DFT results

We ran hybrid DFT (HSE06) on Cd2Mn3SSe4 (R3m) (on the lattice of Cd2Zn3SSe4) and found that its maximum local spin moment is 4.538 μB.
We ran DFT (PBEsol) on CeAu2Cd (Fm-3m, No. 225) (remark: doubtful) and found that its maximum local spin moment is 0.345 μB.
When unstrained Cs2NaFeCl6 (Fm-3m) is measured, the ordered moment is 3.4 μB (for Fe, 1.5 K, neutron powder diffraction). When Cs2NaFeCl6 double perovskite (Fm-3m) (+0.75% shear strain between [001] and [110]) is calculated with DFT (r2SCAN), the maximum local spin moment is 4.072 μB, the strain energy per atom is 0.066 meV atom⁻¹ and the shearing stress is 0.102 GPa.
When rhombohedral NiF3 (R-3c) is calculated with AM05, the maximum local spin moment is 0.772 μB.
When Cu2MnSiSe4 (I-42m) (+1.6% biaxial strain in the (001) plane, other dimensions held) is calculated with hybrid DFT (HSE06), the maximum local spin moment is 4.598 μB, the strain energy per atom is 4.923 meV atom⁻¹ and the average in-plane stress (tensile positive) is 2.133 GPa.
When FeZnSn2O6 (R3) is calculated with DFT (r2SCAN), the maximum local spin moment is 3.616 μB.
When Ge2NiF6 (P-3, No. 147) is calculated with rVV10, the maximum local spin moment is 1.695 μB.
We ran SCAN on CrMo (Fd-3m, No. 227) (on the lattice of VMo) and found that its maximum local spin moment is 0.000 μB.
We ran vdW-DF2 on MoN2F4 (P-1) and found that its maximum local spin moment is 1.699 μB.
We ran hybrid DFT (HSE06) on CuPbF6 (R-3) and found that its maximum local spin moment is 0.876 μB.
When SrTiF5 (C2/c, No. 15) (at 3 GPa) is calculated with DFT (PBEsol), the maximum local spin moment is 0.732 μB.
When K2CoF2Br2 (C2/m, No. 12) is calculated with TPSSh, the maximum local spin moment is 2.664 μB.
When LiFeF6 (R-3, No. 148) (+1.8% shear strain between [0001] and [11-20]) is calculated with hybrid DFT (HSE06), the maximum local spin moment is 2.595 μB, the strain energy per atom is 0.198 meV atom⁻¹ and the shearing stress is 0.287 GPa.
When Ba2OsBiO6 (R-3, No. 148) is calculated with SOGGA (remark: not the ground state), the maximum local spin moment is 1.976 μB.
We ran r2SCAN50 on AuCrS2 (R-3m) (-1% biaxial strain in the (10-10) plane) and found that its maximum local spin moment is 3.021 μB, its strain energy per atom is 3.127 meV atom⁻¹ and its average in-plane stress (tensile positive) is -2.609 GPa.
We ran PBEsol+SOC on ilmenite-type NaMnCl3 and found that its maximum local spin moment is 4.451 μB and its max. abs. orbital moment on a single atom is 0.003 μB.
We ran DFT (r2SCAN) on TiVSn2O8 (Immm, No. 71) and found that its maximum local spin moment is 0.876 μB.
In experiments on LiMnO2 (Pmmn), the ordered moment is 3.69 μB (for Mn, at 11 K, by neutron diffraction, on a powder). When LiMnO2 (P2/c, No. 13) is calculated with r2SCANh, the maximum local spin moment is 3.408 μB.
We ran hybrid DFT (HSE06) on ordered Cs0.5Rb1.5FeO2 (Amm2, No. 38) and found that its maximum local spin moment is 2.987 μB.
We ran DFT (r2SCAN) on CdV2Te4 (C2/m, No. 12) (on the lattice of MgV2Te4) and found that its maximum local spin moment is 2.195 μB.
When MnAl2S2Se2 (P1) is calculated with BEEF-vdW, the maximum local spin moment is 4.304 μB.
In the lab, unstrained BiFeO3 (rhombohedrally distorted perovskite, R3c) shows an ordered moment of 4.11 μB (single crystal, for Fe). When rhombohedral BiFeO3 (R3c, No. 161) (+2% biaxial strain in the (10-10) plane) is calculated with DFT (PBEsol), the maximum local spin moment is 3.535 μB, the strain energy per atom is 3.619 meV atom⁻¹ and the average in-plane stress (tensile positive) is 2.317 GPa.
We ran r2SCAN+rVV10 on NiAgC4N4 (Cmcm, No. 63) and found that its maximum local spin moment is 0.564 μB.
We ran mBEEF on MnPt3O6 (Cmmm, No. 65) (remark: not the ground state) and found that its maximum local spin moment is 4.548 μB.